PBEsol gives tetragonal In2NaZn2 (I4/mmm, no. 139) a N(E) within ~0.2 eV of EF of 0.326 states/eV per atom.
r2SCAN+rVV10 gives trigonal Ge3SiSn2 (P3m1, no. 156) a N(E) within ~0.2 eV of EF of 0.029 states/eV per atom.
revPBE gives tetragonal platinum manganese (P4/mmm, no. 123) (remark: not the ground state) a N(E) within ~0.2 eV of EF of 0.523 states/eV per atom, a Fermi velocity averaged over the Fermi surface of 5.329 10⁵ m/s, a spin polarisation in the vicinity of the Fermi level of -12.22 % and a largest single-site spin moment (m_max) of 3.687 μB. Experiment gives MnPt (P4/mmm) an ordered moment of 4.3 μB (for Mn, at room temperature).
RPBE predicts that rhombohedral C5Nb2Ta3 (R-3m, no. 166) (+2% axial strain in the [11-20] direction) has a N(E) within ~0.2 eV of EF of 0.335 states/eV per atom.
LDA predicts that tetragonal Ag6InSn (P4/mmm, no. 123) (-1% axial strain in the [001] direction) has a N(E) within ~0.2 eV of EF of 0.300 states/eV per atom.
LDA predicts that orthorhombic Ge4TiV (F222, no. 22) has a N(E) within ~0.2 eV of EF of 0.409 states/eV per atom.
RPBE gives tetragonal FeGa2 (P4/mmm, no. 123) (in the FeSi2 lattice) a N(E) within ~0.2 eV of EF of 0.645 states/eV per atom, a Fermi velocity averaged over the Fermi surface of 3.392 10⁵ m/s, a spin polarisation in the vicinity of the Fermi level of -35.61 % and a largest single-site spin moment (m_max) of 0.578 μB.
r2SCAN predicts that hexagonal CaMnS3 (P6_3mc, no. 186) (remark: doubtful) has a N(E) within ~0.2 eV of EF of 0.100 states/eV per atom and a spin polarisation in the vicinity of the Fermi level of 9.83 %.